## PdInSn₄ in P4/mmm
PET-OMAD-S (machine-learned potential) results
enthalpy of formation: -0.18 eV atom⁻¹

## YIn3AlN5 in Imm2
DFT (r2SCAN) results
volume per atom: 14.9 A^3/atom

## cubic CaSiO3 perovskite in Pm-3m, at 6 GPa
DFT (PBEsol) results
computed band gap Eg: 4.24 eV

## HfAuZn₄ in P6/mmm, under uniaxial strain of -2.4% in the [0001] direction, other dimensions fixed
DFT (PBEsol) results
N(E) within ~0.2 eV of EF: 0.342 states/eV per atom
elastic strain energy: 7.791 meV/atom
tension-positive uniaxial stress: -5.657 GPa

## Pt3Ag5 in Cmmm, +4.5% shear strain between [100] and [010]
hybrid DFT (HSE06) results
computed band gap Eg: 0.00 eV

## CeFe2Al3 in P6/mmm
r²SCAN+SOC results
remark: doubtful
net magnetization: 0.00 μ_B/atom

## CrPd₉Au₂ in I4/mmm, I4/mmm ordered phase, 67% dissimilar pairs
DFT (PBEsol) results
spin polarization near EF: 21.69 %

## B2 RhIn, ε_biax = +3% in the (001) plane
PET-OMAD-S (machine-learned potential) results
volume per atom: 16.6 A^3/atom
expt.: unstrained RhIn (Pm-3m): volume = 16.32 Å³/atom (diffraction)

## MoRuIrO₆ in P3m1, ε_biax = -2.4% in the (0001) plane
DFT (LDA) results
N(E) within ~0.2 eV of EF: 0.476 states/eV per atom
spin polarization near EF: -30.30 %
largest on-site spin moment: 1.438 μ_B

## InSbF₆ in C2/m, +3% [100] uniaxial strain
hybrid DFT (HSE06) results
longest In bond length in the first coordination shell: 2.092 Å
mean transverse normal strain: -0.160 %

## AgIn in P6/mmm
MS1 results
spectral reflectance at 589 nm: 75.54 %
index of refraction at 589 nm: 1.894
optical extinction coefficient at a wavelength of 589 nm: 4.754
index of refraction at 193 nm: 0.769
optical extinction coefficient at a wavelength of 193 nm: 1.420

## 3R-CuAlO₂, -1% [0001] uniaxial strain
rigid-ion Morse (force field) results
elastic strain energy: 2.379 meV/atom
tension-positive uniaxial stress: -7.925 GPa

## Pd3Ga7 in Im-3m
AM05 results
remark: doubtful: it includes the strain energy of another functional's geometry
enthalpy of formation: -0.43 eV atom⁻¹

## Al₃NbO₇ in Pnma
DFT (r2SCAN) results
remark: doubtful: the cell is unstable against strain in DFT
bulk modulus K: 59 GPa

## Mg₃HfAu₄ in P4/mmm
BLYP results
enthalpy of formation: -0.65 eV atom⁻¹

## VSeS in Pm, AFM stacking of FM (010) layers
r²SCAN+D3(BJ) results
remark: doubtful: it includes the strain energy of another functional's geometry
energy relative to the solution obtained from ferromagnetic initial spins: 62.69 meV per V atom